{"formula": "Hf5MgN6", "sg": "C2/m", "case": "(010) surface, 14.2 Å film", "xc": "r²SCAN", "DOS near EF (about ±0.2 eV) [states/eV per atom]": 0.346}
{"formula": "GaNi6Fe", "sg": "P4/mmm", "xc": "MACE-MPA-0 (machine-learned potential)", "mean atomic volume [Å³ per atom]": 11}
{"formula": "AlZrMg", "sg": "P-62m", "xc": "WC", "remark": "doubtful: it includes the strain energy of another functional's geometry", "formation energy [eV/atom]": -0.2}
{"formula": "RaLi2GeSe4", "sg": "I-42m", "xc": "PET-MAD-S 1.6 (machine-learned potential)", "lowest Γ-point phonon frequency excluding acoustic modes (imaginary reported as negative) [cm⁻¹]": 51.10}
{"formula": "wolframite-type MoMgO4", "case": "Fe replacing Mo, 1 in 4", "xc": "r²SCAN", "calculated max. energy gap near EF [eV]": 1.118, "calculated energy separation between the highest filled and lowest empty states [eV]": 0.033, "observed": "MoMgO4 (C2/m): optical gap 4.97 eV (the energy at which the edge's Urbach tails converge, from 100 to 500 K, by optical absorption, on a single crystal)"}
{"formula": "Cs2AgAuTe2", "sg": "P-6m2", "case": "(11-20) surface, 9.5 Å film", "xc": "r²SCAN", "avg. NN distance rNN [Å]": 2.961, "slab thickness between the outermost nuclei [Å]": 7.649, "closest atom–atom distance [Å]": 2.596}
{"formula": "Y2Au2Sn", "sg": "P42/mnm", "case": "(100) surface, 11.7 Å film", "xc": "HSE06", "remark": "doubtful: it includes the strain energy of another functional's geometry", "γ_surf [J m⁻²]": 1.3}
{"formula": "Bi5Sn2Ba4", "sg": "P-1", "case": "neutral vacancy on the Sn sublattice, 33-atom cell, from the pure elements", "xc": "HSE06", "remark": "doubtful: it includes the strain energy of another functional's geometry", "defect formation energy [eV]": 0.3}
{"formula": "In2Al", "sg": "Fddd", "xc": "PBEsol", "DOS near EF (about ±0.4 eV) [states/eV per atom]": 0.446}
{"formula": "Pt2BiSb", "sg": "P-6m2", "case": "neutral O interstitial, 32-atom cell", "xc": "MS-PBEl", "DOS near EF (about ±0.4 eV) [states/eV per atom]": 0.478}
{"formula": "ordered Hf0.75Zr0.25S1.25Se0.75", "sg": "P3m1", "case": "Lu replacing Hf (site 2 of 3), 1 in 9", "xc": "MS1", "remark": "doubtful: it includes the strain energy of another functional's geometry", "substitution energy E_sub [eV]": 0.5}
{"formula": "Y6Ge3Se2Te", "sg": "C2/m", "case": "neutral vacancy on the Ge sublattice (site 1 of 2), 36-atom cell, from the pure elements", "xc": "r2SCAN+D3(BJ)-ATM", "defect formation energy [eV]": 2.5}
{"formula": "Al10Ni3CoTi2", "sg": "Amm2", "xc": "r²SCAN", "theoretical density [g cm⁻³]": 4.583, "avg. NN distance rNN [Å]": 2.488, "a-axis lattice constant [Å]": 5.515, "b-axis lattice constant [Å]": 5.513, "cell length c [Å]": 14.31, "mean bond length at the Ni site for 12-fold coordination [Å]": 2.575}
{"formula": "Al2Zn2MgBa", "sg": "P-3m1", "case": "In replacing Zn, 1 in 8", "xc": "r²SCAN", "DOS near EF (about ±0.4 eV) [states/eV per atom]": 0.439}
{"formula": "HfPbK2Se4", "sg": "P2/m", "xc": "LDA", "calculated max. energy gap near EF [eV]": 0.457, "calculated energy separation between the highest filled and lowest empty states [eV]": 0.457}
{"formula": "BiBaK", "case": "slab cut parallel to the (11-20) plane, about 12 Å thick", "xc": "HSE06", "ionisation energy [eV]": 2.5}
{"formula": "GaN", "sg": "P42/mnm", "case": "neutral Ga vacancy, 32-atom cell", "xc": "SOGGA11", "total magnetic moment per cell [Bohr magnetons]": 3, "largest atomic spin magnetic moment [Bohr magnetons]": 0.476}
{"formula": "ordered Pb3CdSe0.5Te3.5", "sg": "Pm", "case": "neutral O interstitial, 32-atom cell", "xc": "r²SCAN", "maximum atomic displacement in the host lattice [Å]": 0.772}
{"formula": "CrSrO4", "sg": "I4_1/a", "case": "Mo replacing Cr, 1 in 4", "xc": "HSE06", "substitution energy E_sub [eV]": -2.2}
{"formula": "ordered Pb2Zn0.5Cd0.5SnTe4", "sg": "I4/mmm", "xc": "r²SCAN", "theoretical density [g cm⁻³]": 7.230, "avg. NN distance rNN [Å]": 3.045, "a-axis lattice constant [Å]": 6.399, "cell length c [Å]": 25.40, "mean bond length at the Cd site for 6-fold coordination [Å]": 3.187, "mean bond length at the Zn site for 6-fold coordination [Å]": 3.046}
{"formula": "CuAu8", "sg": "I4/mmm", "case": "(001) surface, 3.9 Å film", "xc": "HSE06", "remark": "doubtful: it includes the strain energy of another functional's geometry", "γ_surf [J m⁻²]": 1.1}
{"formula": "VInO4-I", "case": "Au replacing In (site 1 of 2), 1 in 4", "xc": "HSE06", "substitution energy E_sub [eV]": 6.1}
{"formula": "La8SbP3Te4", "sg": "R-3m", "case": "neutral Sb-on-Te antisite defect (site 2 of 2), 32-atom cell, from the pure elements", "xc": "mBEEF", "remark": "doubtful: it includes the strain energy of another functional's geometry", "defect formation energy [eV]": 1.0}
{"formula": "GaHg2CsTe4", "sg": "I222", "case": "(001) surface, 18.9 Å film", "xc": "HSEsol", "electron affinity [eV]": 3.7}
{"formula": "In5N3P2", "sg": "R3m", "xc": "r2SCAN+D3(BJ)-ATM", "mean atomic volume [Å³ per atom]": 19}
{"formula": "Hf4C2SbAs", "sg": "P-6m2", "xc": "PBEsol", "formation energy [eV/atom]": -0.9}
{"formula": "ordered Sc1.5In0.5TiZnN", "sg": "Fmmm", "xc": "BEEF-vdW", "mean atomic volume [Å³ per atom]": 16}
{"formula": "TaAu4", "sg": "C2/m", "case": "neutral Au-on-Ta antisite, 30-atom cell, Au-rich", "xc": "r²SCAN", "defect formation energy [eV]": -0.4}
{"formula": "ordered Ga0.2Al0.8P0.4As0.6", "sg": "R3m", "xc": "PBEsol", "bulk modulus K [GPa]": 77}
{"formula": "MoRu4Co", "sg": "P-6m2", "case": "(11-20) surface, 8.1 Å film", "xc": "HSE06", "remark": "doubtful", "workfunction [eV]": 4.2}
{"formula": "TiZnO3", "sg": "P-1", "case": "(001) surface, 10.0 Å film", "xc": "optB86b-vdW", "ionisation energy [eV]": 7.5}
{"formula": "Au2Ag3", "sg": "R-3m", "case": "(0001) surface, 11.8 Å film", "xc": "SCAN+rVV10", "workfunction [eV]": 4.7}